[DFT-r2SCAN] Ca2GeO4 (Fddd): calculated band-gap energy = 4.32 eV
[DFT-HSE06] Hf5SnSb2 (I4/mcm): calculated band-gap energy = 0.00 eV
[r2SCAN+SOC] KPdH (Cmcm), (100) surface, 10.9 Å film: calculated band-gap energy = 0.90 eV
[DD-RSH-CAM] BaTa2S6 (C2/m): calculated band-gap energy = 2.17 eV
[DFT-HSE06] MnFeAl2 (I-4m2): calculated band-gap energy = 0.00 eV
[HSEsol] PtPd5Cu6 (Cmmm): calculated band-gap energy = 0.00 eV
[DFT-r2SCAN] Ni3GeSi(11-20) surface (P-6m2), 9.5 Å thin film: calculated band-gap energy = 0.00 eV
[HSEsol] MnNi2(001) surface (I4_1/amd), 10.8 Å thin film: calculated band-gap energy = 0.00 eV
[r2SCAN0] CdHg2Se3 (Cmc2_1): calculated band-gap energy = 1.35 eV
[DFT-HSE06] AuCu2Zn(110) surface (Pmm2), 8.7 Å thin film: calculated band-gap energy = 0.00 eV
[DFT-HSE06] Ti2Au(001) surface (I4/mmm), 22.3 Å thin film: calculated band-gap energy = 0.00 eV
[DFT-r2SCAN] PtZn3 (Pmmn), (100) surface, 6.5 Å film: calculated band-gap energy = 0.00 eV
[DFT-HSE06] Rb5CuO2Te (P4/mmm): calculated band-gap energy = 2.16 eV
[DFT-r2SCAN] ordered Zr0.75Ti0.25PtPd2 (I4/mmm): calculated band-gap energy = 0.00 eV
[rev-vdW-DF2] Cs2TeCl4Br2 (I4/mmm), (100) surface, 11.3 Å film: calculated band-gap energy = 2.27 eV
[DFT-HSE06] half-Heusler ScNiSb(110) surface, 10.7 Å thin film: calculated band-gap energy = 0.31 eV; vs measured: bulk ScNiSb (F-43m): band gap 0.38 eV (Arrhenius fit of resistivity)
[HISS] Hf3Au2CuAl3(10-10) surface (P-62m), 11.6 Å thin film: calculated band-gap energy = 0.00 eV
[DFT-r2SCAN] YPd2Si(100) surface (Pnma), 10.9 Å thin film: calculated band-gap energy = 0.00 eV
[DFT-r2SCAN] Ge2Si(10-10) surface (P-3m1), H-passivated thin film, t = 6.8 Å: calculated band-gap energy = 1.75 eV
[DFT-HSE06] SrPdNiZn(11-20) surface (R3m), 6.4 Å thin film: calculated band-gap energy = 0.00 eV
[DFT-HSE06] K2TiF5(100) surface (Immm), 8.0 Å thin film: calculated band-gap energy = 2.61 eV
[DFT-HSE06] ordered GaAs0.4Sb0.6(100) surface (I-4m2), 6.3 Å thin film: calculated band-gap energy = 0.46 eV
[DFT-HSE06] Na4Ag2SbBi (Amm2): calculated band-gap energy = 1.01 eV
[HSE12] B8 aluminium phosphide: calculated band-gap energy = 0.00 eV; vs measured: AlP (F-43m): band gap 2.45 eV (300 K, indirect absorption edge)